Simulation summary

In the lab, GdSF (P4/nmm) shows a band gap of 2.53 eV (optical absorption edge). When gadolinium sulfofluoride (GdSF) (P4/nmm, no. 129) is calculated with DD-r²SCANH, the calculated maximum bandgap in the neighbourhood of the Fermi energy is 2.167 eV, the calculated gap between the highest occupied and lowest unoccupied levels is 2.167 eV and the largest on-site spin moment is 6.989 μB.